TiMoSi₂ in Pmm2, -1.5% (001) biaxial strain; DFT (r2SCAN); unit cell dimension a: 3.070 Å; lattice parameter b: 3.943 Å; unit-cell parameter c: 4.745 Å; ρ_calc: 5.782 g/cm³; average nearest-neighbor distance ⟨dNN⟩: 2.586 Å; d_min(Mo–first shell): 2.582 Å
HfZrS₄, sheet, in-plane uniaxial ε = +1%, ⊥ shortest lattice translation; DFT (PBE); ionisation energy: 6.44 eV
CoZnO2 in P3m1; PW91 (remark: not the ground state; doubtful); average DOS within approximately ±0.2 eV of the Fermi level: 0.126 states/eV per atom; spin polarization near the Fermi level: -87.86 %
chalcopyrite magnesium silicon nitride in I4̄2d; DFT (PBEsol); energy relative to the Pna21 phase: 28.40 meV per atom
Ge₅Si in P3m1, under 0.5 GPa pressure; DFT (PBEsol); softest optical mode frequency at q = 0 (negative if unstable): 54.41 cm-1
GeSi2O6 in C222; PBEsol+U; mean atomic volume: 14.6 A^3/atom
CaH₁₂O₆Br₂ in P321, [0001] axis strained uniaxially by +1%; DFT (PBEsol); mean atomic volume: 10.4 A^3/atom [observed: unstrained CaH12O6Br2 (P321): volume 11.04 Å³/atom (diffraction)]
LiPd in P-6m2, +3% biaxial strain in the (10-10) plane; WC+SOC; average DOS within approximately ±0.2 eV of the Fermi level: 0.342 states/eV per atom; average electron speed at the Fermi level: 7.257 10⁵ m/s
cubic RbPbI3 in Pm-3m, on the lattice of CsPbI3; DFT (r2SCAN); average nearest-neighbor distance ⟨dNN⟩: 3.437 Å; mean distance d_avg of the 12 nearest atoms from the Rb site: 4.489 Å
CsPbIClBr in Pmmm; DFT (PBEsol); speed of sound (shear waves, polycrystal): 1.365 km s⁻¹; θD from the mean sound velocity: 131.2 K
2H-SnS2 in P-3m1, -1.6% biaxial strain in the (0001) plane; PBE+D3(BJ); mean atomic volume: 22.1 A^3/atom
NbRu₂Mo in P4mm; DFT (r2SCAN); calculated energy gap: 0.00 eV
In2GaAlO6 in P-6m2, at 4 GPa; DFT-LDA (remark: without LO-TO splitting); highest optical phonon frequency at Γ: 759 cm-1
CsScV₂O₇ in Pmc2₁; PBE+U; unit cell dimension a: 10.75 Å; lattice parameter b: 5.087 Å; unit-cell parameter c: 5.338 Å
cuprite-type argentous oxide; hybrid DFT (HSE06); calculated smallest valence-to-conduction band gap at the same k-point: 1.116 eV [observed: band gap 1.2 eV (approximate value)]
NbCo₂ in P6₄22, under 4.5 GPa pressure; DFT (PBE); average DOS within approximately ±0.2 eV of the Fermi level: 1.221 states/eV per atom; spin polarization near the Fermi level: -38.86 %; highest spin moment of any atom: 0.267 Bohr magnetons